{"formula": "RuLaCa2O6", "sg": "P-1", "xc": "DFT-r2SCAN", "remark": "not the ground state", "V/N [Å³/atom]": 14}
{"formula": "InCuNiHf", "sg": "F-43m", "case": "under biaxial strain of -3% in the (001) plane", "xc": "MS0", "V/N [Å³/atom]": 15}
{"formula": "Hf2CSi", "sg": "P63/mmc", "xc": "mBEEF", "V/N [Å³/atom]": 15}
{"formula": "SnRbAs", "sg": "P3m1", "xc": "WC", "V/N [Å³/atom]": 33}
{"formula": "AuAgCu2", "sg": "I4/mmm", "xc": "DFT-PBEsol", "V/N [Å³/atom]": 14}
{"formula": "InMg2KSe2S2", "sg": "Fmm2", "xc": "DFT-HSE06", "V/N [Å³/atom]": 28}
{"formula": "cubic SnNb3", "xc": "DFT (LDA)", "V/N [Å³/atom]": 18, "measured": "volume = 18.33 Å³/atom (diffraction)"}
{"formula": "ThRb2Cl4IBr", "sg": "Cm", "xc": "PET-OMat-S (machine-learned potential)", "V/N [Å³/atom]": 39}
{"formula": "Sc2IrCu", "sg": "Immm", "xc": "r2SCAN+SOC", "V/N [Å³/atom]": 17}
{"formula": "Ti3S2Se4", "sg": "P3m1", "xc": "r2SCAN+rVV10", "V/N [Å³/atom]": 21}
{"formula": "HfIn2Br2I4", "sg": "C2/m", "xc": "DFT-HSE06", "V/N [Å³/atom]": 40}
{"formula": "Al6MgCa2C6", "sg": "P-31m", "xc": "DFT-PBEsol", "V/N [Å³/atom]": 12}
{"formula": "Cd3SnS4", "sg": "P4/mmm", "xc": "DFT-HSE06", "V/N [Å³/atom]": 21}
{"formula": "NiAs-type TiS", "case": "under biaxial strain of -2.4% in the (10-10) plane", "xc": "r2SCAN+rVV10", "V/N [Å³/atom]": 14, "measured": "unstrained TiS (P63/mmc): volume = 15.18 Å³/atom (diffraction)"}
{"formula": "ZrAl", "sg": "P-3m1", "xc": "LAK", "V/N [Å³/atom]": 21}
{"formula": "GeSi3", "sg": "R3m", "xc": "DFT-r2SCAN", "V/N [Å³/atom]": 21}